Computed values

Compound & Space group & Case & measured & Functional & Remark & Result \\
\hline
AuCuIn$_2$Sn$_4$ & P3m1 & - & - & PET-MAD-S 1.6 (machine-learned potential) & - & lowest optical phonon at the zone centre (negative if imaginary) 37.29 cm⁻¹ \\
Ca2PI & P3m1 & - & - & DFT (PBEsol) & - & density 3.108 g/cm³; mean distance to the nearest neighbour 2.898 Å; lattice constant a 4.298 Å; lattice constant c 7.951 Å; mean distance from the P site to its 6 nearest neighbours 2.842 Å \\
3R-silver indium oxide & - & [11-20]–[0001] shear strain: +3.6% & - & r2SCAN meta-GGA & - & electron effective mass 0.31 m_e \\
Pb2Cd3SnSe6 & P3m1 & - & - & r2SCAN meta-GGA & - & lattice constant a 4.173 Å; lattice constant c 20.49 Å; density 7.225 g/cm³; mean distance to the nearest neighbour 2.937 Å \\
CaPdO$_3$ & P6$_3$/mmc & 12 GPa & - & PET-MAD-S 1.6 (machine-learned potential) & - & volume 11 Å³/atom \\
Pb$_4$CaO$_5$ & I4/m & - & - & MACE-MPA-0 (machine-learned potential) & - & lowest optical phonon at the zone centre (negative if imaginary) 31.32 cm⁻¹ \\
Cr$_5$B$_3$ & I4/mcm & - & volume = 9.91 Å³/atom (diffraction) & HSE06 hybrid DFT & - & volume 9 Å³/atom \\
Mg$_3$Al$_2$S$_6$ & R3 & - & - & DFT (PBEsol) & - & electron effective mass 0.30 m_e \\
SrCa$_3$Pt$_2$Pd & R-3m & R-3m chemical order, 50% hetero-pairs & - & r2SCAN meta-GGA & - & density of states within about 0.4 eV of the Fermi level 0.308 states/eV per atom; energy relative to the R3m order with 50% unlike pairs 0.314 meV/atom \\
BaNiCl$_6$ & R-3m & 2 GPa & - & r2SCAN meta-GGA & - & lattice constant a 9.046 Å; lattice constant c 7.757 Å; density 3.704 g/cm³; mean distance to the nearest neighbour 2.337 Å; shortest distance from Ba to its first shell of neighbours 3.157 Å; longest distance from Ba to its first shell of neighbours 3.878 Å \\
Pd$_6$IrPt & P4/mmm & - & - & SevenNet-l3i5 (machine-learned potential) & without LO-TO splitting & highest zone-center phonon 194 cm-1 \\
HfNbS$_2$Te$_2$ & P3m1 & - & - & rVV10 & - & density of states within about 0.2 eV of the Fermi level 0.642 states/eV per atom \\